DFT results

Formula	Symmetry	System	Method	Remark	Result	observed
ZnAlInTiO6	R3, rhombohedral	-	r²SCAN+D3(BJ)	-	hole mass (harmonic mean over directions) 1.726 m_e; highest zone-centre vibration of the computed cell 704.1 cm⁻¹; energy of mixing from ZnIn2TiO6 and ZnAl2TiO6 in the R3 structure 29.77 meV/atom	-
PbZnSSe	P63mc, hexagonal	pressure: 1 GPa	r²SCAN-L	-	calculated smallest direct gap 1.677 eV	-
indium(III) phosphide	P42/mnm, tetragonal	-	GGA-PBEsol	-	shear modulus (Hill average) 21.17 GPa; Young's modulus (Hill average) 56.94 GPa; energy relative to the zinc blende structure 68.87 meV/atom; Poisson's ratio (Hill average) 0.345; Vickers hardness (empirical estimate) 3.197 GPa	InP (F-43m): Young's modulus = 89 GPa, Poisson's ratio = 0.36; InP (cubic, F-43m): Knoop hardness = 535 kgf/mm² (298 K); InP (zincblende, F-43m): shear modulus = 36.5 GPa (isotropic polycrystal average)
zirconium orthosilicate	I-4m2, tetragonal	-	SevenNet-l3i5 (machine-learned potential)	-	volume 11.9 Å³ per atom	ZrSiO4 (I41/amd): volume = 10.94 Å³/atom (diffraction)
layered perovskite K2SrTa2O7	-	pressure: 9 GPa	DSH	-	calculated smallest direct gap 5.536 eV	-
BaV2F6	P-31m, trigonal	-	GGA-PBEsol	not the ground state	volume 15.9 Å³ per atom	-
RbMgTlF4	I4mm, tetragonal	+1.2% (001) biaxial strain	r²SCAN	without LO-TO splitting	highest zone-center phonon frequency 458 cm⁻¹	-
silicon phosphide	R-3m, rhombohedral	-	LDA	doubtful: the gap is so narrow that the bands may be crossed or inverted	calculated band gap 0.03 eV	SiP (Cmc21): band gap = 1.71 eV
silver tetrathiophosphate	Pmn21, orthorhombic	+1% (001) biaxial strain	GGA-PBEsol	-	energy relative to the unstrained cell 1.047 meV/atom; mean in-plane stress, positive in tension 0.824 GPa	-
Pd3Cu5	Cmmm, orthorhombic	under uniaxial strain of +1.6% in the [001] direction	GGA-PBEsol	-	density of states within about 0.2 eV of the Fermi level 0.450 states/eV per atom; energy relative to the unstrained cell 0.745 meV/atom; uniaxial stress, positive in tension 1.335 GPa	-
Ca2HFCl2	P-4m2, tetragonal	-	TPSS	-	volume 16.9 Å³ per atom	-
Ni2CuAl	Pmmm, orthorhombic	-	LDA	doubtful: it includes the strain energy of another functional's geometry	formation energy -0.39 eV per atom	Ni2CuAl (alloy, Pm-3m): formation enthalpy = -155.6 kJ/mol (high-temperature direct reaction calorimetry)
InAlPAs	P2221, orthorhombic	-	GGA-PBEsol	-	bulk modulus 70 GPa	-
RuCuAl2	Cm	-	SevenNet-0 (machine-learned potential)	doubtful: it relaxed to a cell whose proportions differ from the given one's by over 8%	formation energy -0.53 eV per atom	-
Bi4SOSe2Cl4	Cm, monoclinic	under uniaxial strain of +4.5% in the [001] direction	PET-OMat-S+D3(BJ) (machine-learned potential)	-	energy relative to the unstrained cell 2.279 meV/atom; uniaxial stress, positive in tension 0.433 GPa	-
GeSeSO8	Cm, monoclinic	-	LDA	doubtful	hole mass (harmonic mean over directions) 3.638 m_e	-